First-principles data

half-Heusler NiHfSi, +1.5% biaxial strain in the (001) plane / DFT (PBEsol) / theoretical minimum direct band gap 1.021 eV
herzenbergite (SnS) / DFT-LDA / polycrystalline shear modulus in the Voigt-Reuss-Hill approximation 26.21 GPa / E_VRH 65.16 GPa / polycrystalline Poisson's ratio ν (Hill average) 0.243; vs experimental value: shear modulus = 23.11 GPa (polycrystal, 97% dense, ultrasonic speeds), Young's modulus = 39.6 GPa (ultrasonic pulse echo), Poisson's ratio = 0.251 (polycrystal, 97% dense, ultrasonic longitudinal and transverse speeds)
Pt2S2SeTe (space group P3m1) / rVV10 / calculated density 8.368 g/cm3 / mean distance to the closest neighbouring atom 2.575 Å / cell parameter a 3.658 Å / cell length c 22.63 Å / mean distance between the platinum site and the 6 closest atoms 2.595 Å
HfSn2SiO8 (space group Cmm2) / DFT (PBEsol) / calculated density 7.124 g/cm3 / mean distance to the closest neighbouring atom 1.912 Å / cell parameter a 6.561 Å / b 6.581 Å / cell length c 6.175 Å / mean distance between the hafnium site and the 6 closest atoms 2.068 Å
Sn2AuCu2Ag (space group I4mm) / LAK (remark: doubtful: it includes the strain energy of another functional's geometry) / E_f 0.15 eV atom⁻¹
NiAs-type MoN, +2.25% biaxial strain in the (0001) plane, other dimensions held / DFT (PBEsol) / mean distance to the closest neighbouring atom 2.187 Å / minimum first-shell distance around N 2.187 Å / largest N–ligand distance in the first coordination shell 2.187 Å
Mn2Ga2O5 (space group Ima2) / PBE+U / largest local spin magnetic moment μ_spin 4.600 Bohr magnetons
CoF3 (space group R-3c) / LDA+U / DOS near EF (about ±0.2 eV) 0.673 states/eV per atom / degree of spin polarisation around EF -97.77 % / largest local spin magnetic moment μ_spin 3.232 Bohr magnetons; vs experimental value: ordered moment = 4.4 μB (for Co, 4.2 K)